Calculated properties

## Rb2NaFeBr6 (Immm), spins up-up-down
optPBE-vdW results
highest spin magnetic moment among all atomic sites: 3.744 μB
ΔE vs. the FM-start solution: -20.73 meV per Fe atom

## ordered In₀.₂₅Ga₀.₇₅As₀.₂₅Sb₀.₇₅ (Amm2)
hybrid DFT (HSE06) results
calculated E_g: 0.53 eV

## ordered Mg₀.₅Zn₀.₅VO₃ (Amm2), spin spiral, turn angle 120°
hybrid DFT (HSE06) results
calculated E_g: 3.98 eV

## Mg4SnSiO8 (P3m1)
DD-RSH-CAM results
calculated E_g: 6.85 eV

## Fe₂AsBr (R3m)
DFT (PBEsol) results
remark: not the ground state
ΔH_f: 0.23 eV atom⁻¹

## Sn₂PdSr (Cmcm)
DFT (PBEsol) results
electronic DOS in a window of about ±0.2 eV centered on the Fermi energy: 0.439 states/eV per atom
Voigt–Reuss–Hill shear modulus: 23.47 GPa
polycrystalline Young's modulus (Hill): 62.66 GPa
polycrystalline Poisson's ratio ν (Hill average): 0.335
polycrystalline longitudinal sound velocity: 3.675 km s⁻¹
transverse elastic wave velocity in the polycrystal: 1.832 km s⁻¹

## scheelite-type MoSrO₄, at p = 16 GPa
hybrid DFT (HSE06) results
calculated lowest direct band-gap energy E_dir: 5.360 eV

## Ge2SnSiO8 (Pmmm), -1% uniaxial strain along [001]
BLYP results
calculated lowest direct band-gap energy E_dir: 1.485 eV

## C20H17N3O3 (P1)
HSE06+D3(BJ) results
calculated lowest direct band-gap energy E_dir: 4.119 eV

## CaWF6 (Fm-3m)
MS1 results
remark: doubtful: it includes the strain energy of another functional's geometry
ΔH_f: -2.76 eV atom⁻¹

## WSe₂ (P6̄m2), at p = 1.5 GPa
HSEsol results
calculated E_g: 1.44 eV
experiment: WSe2 (P63/mmc) at ambient pressure: band gap = 1.2 eV (indirect)

## NaAg3HfO4 (P-43m)
DFT (PBEsol) results
lowest zone-centre optic mode frequency (negative when imaginary): -55.89 cm^-1

## Pb3Be3S2Se4 (Cm), +0.75% uniaxial strain along [010]
TASK results
calculated E_g: 2.14 eV

## Al₆Si₅ (R3̄c), lattice parameters set to Al₆Ge₅ values
hybrid DFT (HSE06) results
calculated E_g: 0.97 eV

## CrSnInH₆ (P6̄m2)
r²SCAN+rVV10 results
lowest zone-centre optic mode frequency (negative when imaginary): -216.4 cm^-1

## wurtzite InSb (P6₃mc), uniaxial strain ∥ [0001]: -2.4%
HSE12s results
volume per atom: 34.4 Å3/atom
experiment: unstrained InSb (F-43m): volume = 33.98 Å³/atom (diffraction)

## WTi2Si2C5 (R3m)
PET-OMAD-S (machine-learned potential) results
C44: 34.91 GPa
polycrystalline Poisson's ratio ν (Hill average): 0.348
polycrystalline longitudinal sound velocity: 7.115 km s⁻¹
transverse elastic wave velocity in the polycrystal: 3.437 km s⁻¹
Debye characteristic temperature from elastic data: 504.2 K

## Mn8Sn (I4/mmm)
OFR2 results
electronic DOS in a window of about ±0.2 eV centered on the Fermi energy: 1.097 states/eV per atom

## LuIn2BiTe4 (P2/m)
DFT (r2SCAN) results
mass density: 6.909 g cm⁻³
average nearest-neighbor distance: 3.153 angstrom
a: 7.768 angstrom
cell parameter along the b axis: 4.441 angstrom
unit-cell parameter c: 8.235 angstrom
angle β between the conventional lattice vectors a and c: 108.0 degrees

## Ca3FeRuO8 (R3m)
hybrid DFT (HSE06) results
highest spin magnetic moment among all atomic sites: 3.531 μB

## CoFe₃Mn (I4mm)
DFT (r2SCAN) results
net spin moment: 2.64 Bohr magnetons per atom

## Mo₄CrNb (Cmmm)
DFT (PBEsol) results
remark: without LO-TO splitting
top zone-centre optical mode: 279 cm^-1

## Bi₂PdU (P4/nmm)
PET-OMat-S (machine-learned potential) results
bulk modulus: 66 GPa

## ReV₂S₆ (Cm), uniaxial strain ∥ [010]: +1.5%
PBEsol+DMFT results
highest long-lived on-site d-electron moment in the paramagnetic (PM) phase: 0.194 μB
max. instantaneous d moment: 1.789 μB
mass enhancement m*/m: 1.160

## PtRh₂Mg₆ (P3̄m1), biaxially strained by -2% in the (0001) plane
DFT (LDA) results
electronic DOS in a window of about ±0.2 eV centered on the Fermi energy: 0.293 states/eV per atom

## C₃H₆S (P2₁/c), at p = 3 GPa
rVV10 results
volume per atom: 8.3 Å3/atom

## Co₂Ru₃ (I4/mmm), uniaxial strain ∥ [001]: -2.4%
DFT (LDA) results
volume per atom: 11.8 Å3/atom

## Ba2Al3InO8 (P3)
OFR2 results
ΔH_f: -2.77 eV atom⁻¹

## MnCu5 (Cmmm)
DFT (PBEsol) results
ΔH_f: 0.09 eV atom⁻¹

## CuMo (Pmma)
DFT (PBEsol) results
ΔH_f: 0.24 eV atom⁻¹

## VAl₃C₂P₂ (P3̄m1)
PET-MAD-S 1.6 (machine-learned potential) results
remark: without LO-TO splitting
top zone-centre optical mode: 665 cm^-1

## Si₂HCl₅ (P2₁/c), at p = 1 GPa
rVV10 results
remark: without LO-TO splitting
top zone-centre optical mode: 2225 cm^-1